First-principles data

We ran r2SCAN meta-GGA on geikielite (MgTiO3) in R-3 and found that its volume is 10 Å³/atom. Experiment gives MgTiO3 (R-3) a volume of 10.25 Å³/atom (diffraction). When Mg$_5$Ta$_3$N$_8$ in #12 is calculated with r2SCAN meta-GGA, the density is 7.78 g/cm³, the energy above competing phases is 32 meV/atom, the cohesive energy is 5.72 eV/atom and the states at Fermi level is 0.15 per eV per atom.